First-principles data

Formula, Space group, System, measured, Theory, Remark, Result
Ba24NiZr5O36, P-3, "(10-11) surface, no spin", -, DFT (r2SCAN), -, surface energy per unit area 0.78 J/m2
BiOS, Cmce, -, -, G₀W₀@r2SCAN (with r2SCAN's spin-orbit coupling added), -, "calculated direct bandgap E_g,dir (G0W0 with SOC) 0.74 eV; calculated E_g,dir − E_g (G0W0+SOC) 0.12 eV"
HfZr7Mo8O32, I-42m, -, -, r2SCAN+U, -, net spin moment 0.33 Bohr magnetons per atom
Tl3BiTe2, I4/mmm, -, -, r2SCAN+rVV10, -, compression modulus 42 GPa
NaCd4As3, R-3m, -, -, DFT (r2SCAN), -, formation energy per atom -0.31 eV atom⁻¹
Bi3Te4, R-3m, -, -, DFT-PBEsol, -, mean atomic volume 33.3 Å3/atom
Ag2In2Se3S, C2, Pd on In's site, -, "r2SCAN+rVV10, against HSE06's band edges", -, depth of the donor charge transition level from the CBM 0.93 eV; acceptor ionization energy ΔE_A from the valence band edge 0.84 eV; ionisation energy of the defect's deepest level with respect to the closer band edge 0.33 eV
CdZn4Se5, I-4, -, "Cd0.2Zn0.8Se (alloy, zincblende, F-43m): band gap = 2.37 eV (film, 300 K, spectroscopic ellipsometry)", hybrid DFT (HSE06), -, calculated E_g (direct) 2.18 eV; calculated E_g (with SOC) 2.04 eV
Ca3AsP2, P-62m, -, -, hybrid DFT (HSE06), -, formation energy per atom -1.18 eV atom⁻¹
Hf4Ru12C3, P4/mmm, -, -, DFT (r2SCAN), the magnetic order is undecided, net spin moment 0.00 Bohr magnetons per atom
MoB3, R-3m, dilute In solute, -, DFT (r2SCAN), -, solution energy of In relative to its pure element 4.32 eV; enthalpy of dissolution per In atom at saturation 4.32 eV; V(cell with one In solute) − V(pristine cell) 7.7 Å3
TbRuGa3, Pm-3m, -, -, DFT (r2SCAN), 4f moments left out, net spin moment 0.00 Bohr magnetons per atom
Zr3TaN2, Cmcm, (332) surface, -, DFT (r2SCAN), -, electron work function 3.27 eV
Y5Ga3, C2/c, no spin, -, DFT (r2SCAN), -, calculated band-gap energy 0.00 eV
CaY3Au2, Pmc21, -, -, DFT (r2SCAN), -, net spin moment 0.00 Bohr magnetons per atom
BaSrLaBiO6, Pc, -, -, DFT (r2SCAN), -, self-trapped hole (STH) binding energy 0.595 eV; energy of the self-trapped hole level above the valence band maximum 1.72 eV
Sc3Fe8Al, P3m1, -, -, DFT (r2SCAN), -, mass density 5.94 g/cc; signed distance to the hull of all other phases (positive above) 43 meV/atom; energy of cohesion 4.56 eV atom⁻¹; density of states at the Fermi level 0.60 per eV per atom
tetragonal SiS2, I-42d, Pt on Si's site, -, "r2SCAN, against HSE06's band edges", -, depth of the donor charge transition level from the CBM 3.30 eV; acceptor ionization energy ΔE_A from the valence band edge 1.90 eV; ionisation energy of the defect's deepest level with respect to the closer band edge 1.90 eV
CaPd7Se16O40, P-1, -, -, HSE06+D3, -, mean atomic volume 14.5 Å3/atom
Na3LiGa4Se6, C2/m, -, -, hybrid DFT (HSE06), -, calculated E_g (direct) 2.23 eV; calculated E_g (with SOC) 2.19 eV
MgAl10O16, R3m, -, -, r2SCAN+rVV10, -, formation energy per atom -3.32 eV atom⁻¹
W2CuAl5, P4/mmm, -, -, DFT-PBEsol, -, formation energy per atom -0.13 eV atom⁻¹
RhSb7Te16F48, P1, -, -, r2SCAN+rVV10, -, maximum local magnetic moment 0.48 μ_B; saturation magnetization 0.00 T; energy of the lowest non-ferromagnetic order relative to the ferromagnetic state -15 meV per magnetic atom
strontium orthoborate, Pnnm, -, -, hybrid DFT (HSE06), -, calculated band-gap energy 5.30 eV